HSE06+D3 gives GaSbTe₄Zn₄ (R3m) a calculated VBM–CBM gap of 1.71 eV. AMSET (on r²SCAN's bands) predicts that InO₆Sc₃ (Ibca) (wavelength: 193, thickness: 1200, diameter: 40, bias: 3, gap: HSE06, bands: semilocal) has a μ_e in the photodiode of 136.7 cm² V⁻¹ s⁻¹ and a hole mobility in the photodiode of 7.3 cm² V⁻¹ s⁻¹. PBEsol predicts that Co₂Cr₃NSi (Fd-3m) has a bulk modulus B_0 of 254 GPa. phonons at Γ and the response to a field (r²SCAN+rVV10) predicts that CaPb4Te5 (I4/m) (temperature: 600, bands: hse06, carriers: holes, doping: 19) has an AMSET input static dielectric constant ε_0 of 97.6 and an effective phonon energy for polar optical scattering of 15 meV. r2SCAN predicts that a (10-12)-oriented surface of CoSiTh (P6₃/mmc) has a WF of 3.68 eV. r2SCAN predicts that N₃Sc₄Si (P6₃/mmc) has a volume of 13.2 Å³/atom. r2SCAN gives the (111) surface of half-Heusler ZrNiGe (F-43m) (no spin) a surface energy per unit area of 2.08 J/m^2. r2SCAN gives CaCeLa₂N₄ (C2/m) a formation enthalpy of -1.50 eV atom⁻¹. r2SCAN predicts that half-Heusler NiSbSc has a density ρ of 6.67 g/cm3, a decomposition energy ΔE_d (compound minus competing phases) of -239 meV per atom and a cohesion energy of 4.73 eV atom⁻¹. r2SCAN gives MgZnSi2P4 (Pc) an EPC constant λ at a p-type doping level of 0.1 holes/atom (r2SCAN) of 0.74, a r2SCAN ω_ln for hole doping of 0.1 per atom of 18.8 meV, a r2SCAN superconducting transition temperature from anisotropic theory with 0.1 holes per atom of 8.9 K and a r2SCAN-calculated critical temperature for superconductivity at a hole doping level of 0.1 per atom of 8.0 K. r²SCAN+rVV10 gives GaSb (Pbam) a G of 30 GPa and a Young's modulus of 74 GPa. In the lab, GaSb (F-43m) shows a shear modulus of 34.2 GPa (isotropic average of measured elastic constants). In the lab, GaSb (sphalerite, F-43m) shows a Young's modulus of 76 GPa. r²SCAN+U gives the (100) surface of La2NiMnO6 (P21/c) a surface energy per unit area of 1.47 J/m^2.